Task: estimate the r2SCAN+U result for NaCo2AuO4 in P-6m2.
Answer: ΔH_f -1.17 eV/atom

Task: estimate the r2SCAN result for ScZr₃Ni₂ in Cmcm, orthorhombic.
Answer: mass density 6.59 g/cm³, atomisation energy per atom 5.34 eV/atom and DOS at E_F 1.10 per eV per atom

Q: What does PET-OMAD, Reuss's bound at 300 K (on a structure that the potential relaxed and DFT didn't) give for NaPd₃TlS₂ in R-3m, rhombohedral?
A: The bulk modulus in the Reuss approximation at 300 K computed with a machine-learned force field is 55 GPa.

Task: estimate the r2SCAN result for Li₂MgPb₃ in P4/mmm, tetragonal (wavelength: 413, thickness: 10).
Answer: CIELAB b* 18, C*_ab 19, integrated solar absorptance A_sol of an optically flat surface 11 %, luminous transmittance in daylight (10 nm film) 46 %, spectral width of the hyperbolic region 0.00 eV and reflectance contrast between polarisations at 413 nm 9 points

Task: estimate the PBEsol result for YAlSn2 in P4/mmm.
Answer: ΔH_f -0.46 eV/atom

Task: estimate the r2SCAN+rVV10 result for PbBi₂O₆ in P-31m, trigonal.
Answer: mass density 8.44 g/cm³, energy relative to competing phases 89 meV per atom and atomisation energy per atom 3.85 eV/atom

Q: What does r2SCANh give for ordered Ba₀.₅Sr₀.₅TiO₃ in Cm, monoclinic?
A: The calculated E_g (direct) is 3.73 eV and the mass density is 5.60 g/cm³.
When Ba0.5Sr0.5TiO3 (alloy, Pm-3m) is measured, the smallest direct gap is 3.96 eV (film, optical transmittance).

Q: What does r2SCAN+rVV10 give for tetragonal CsPb₂Br₅ in I4/mcm, tetragonal?
A: The mass density is 5.87 g/cm³, the energy relative to competing phases is -17 meV per atom and the atomisation energy per atom is 3.14 eV/atom.

Q: What does r2SCAN give for CClF3 in Cmc21?
A: The V_zz(Cl) is 39.27 10²¹ V/m², the EFG asymmetry parameter η at Cl is 0.00, the ³⁵Cl nuclear quadrupole resonance frequency is 38.79 MHz and the magnitude of the quadrupole coupling constant (QCC) of ³⁵Cl is 77.58 MHz.

Q: What does r2SCAN give for Sc₂SnP in R-3m, rhombohedral?
A: The average interband ε_2 from 800 to 2500 nm is 26.0, the spectrally averaged (700–1350 nm) volume-normalised absorption of a small nanosphere in water is 4.7 μm² per μm³ and the spectrally averaged (400–700 nm) volume-normalised absorption of a small nanosphere in water is 16.1 μm² per μm³.

Task: estimate the HSE06 result for Ca₂RhH₅ in I4mm, tetragonal.
Answer: calculated E_gap 1.45 eV

Task: estimate the r2SCAN+rVV10 result for RbCuO2 in Cmcm.
Answer: mean atomic volume 18.9 Å^3/atom
When it is measured, the volume is 19.50 Å³/atom (diffraction).